First-principles data

compound & space group & functional & remark & formation energy [eV atom⁻¹] & measured \\
\hline
triclinic C$_{8}$H$_{8}$O$_{2}$Te$_{2}$ & P$\bar{1}$, no. 2 & MACE-MPA-0 (machine-learned potential) & doubtful: it includes the strain energy of another functional's geometry & -0.2 & - \\
orthorhombic CdHg$_{3}$BeSe$_{5}$ & Imm2, no. 44 & r²SCAN & - & -0.4 & - \\
rhombohedral ZrTe$_{2}$ & R$\bar{3}$m, no. 166 & vdW-DF3-opt1 & doubtful: it includes the strain energy of another functional's geometry & -0.9 & ZrTe2 (P-3m1): formation enthalpy -294.1 kJ/mol (powder, 298.15 K, fluorine combustion calorimetry) \\
trigonal ordered Sn$_{0.5}$Ge$_{0.125}$Si$_{0.375}$ & P3m1, no. 156 & vdW-DF3-opt1 & doubtful: it includes the strain energy of another functional's geometry & 0.2 & - \\
rhombohedral NbPt & R$\bar{3}$m, no. 166 & r2SCAN-L & - & -0.3 & - \\
tetragonal SrAu$_{2}$F$_{12}$ & P$\bar{4}$m2, no. 115 & r2SCAN+D3(BJ) & - & -1.7 & - \\
orthorhombic ordered Si$_{0.5}$Ge$_{0.5}$O$_{2}$ & Cmmm, no. 65 & SevenNet-0 (machine-learned potential) & - & -2.1 & - \\
tetragonal AuZn$_{2}$Ag & P4/mmm, no. 123 & r²SCAN & - & -0.1 & - \\
rhombohedral Ta$_{3}$WB$_{3}$ & R3m, no. 160 & r²SCAN & - & -0.4 & - \\
Ni2NbGe2 & I4/mmm & HSE06 & - & -0.3 & - \\
tetragonal Mn$_{7}$Ru & I4/mmm, no. 139 & r²SCAN & not the ground state; doubtful & 0.5 & - \\
tetragonal Zr$_{2}$CuAu$_{3}$ & P4mm, no. 99 & MACE-MPA-0 (machine-learned potential) & - & -0.5 & - \\
trigonal LaHfSbO$_{6}$ & P312, no. 149 & MS1 & - & -2.9 & - \\
75R-SiC & - & optB88-vdW & doubtful: it includes the strain energy of another functional's geometry & -0.3 & SiC (cubic, beta, F-43m): formation enthalpy -65.3 kJ/mol (298.15 K) \\
rhombohedral TiAg$_{2}$Al$_{4}$ & R$\bar{3}$m, no. 166 & rSCAN & doubtful: it includes the strain energy of another functional's geometry & -0.1 & - \\
Ag2P2S7 & C2/m & PBEsol & - & 0.1 & - \\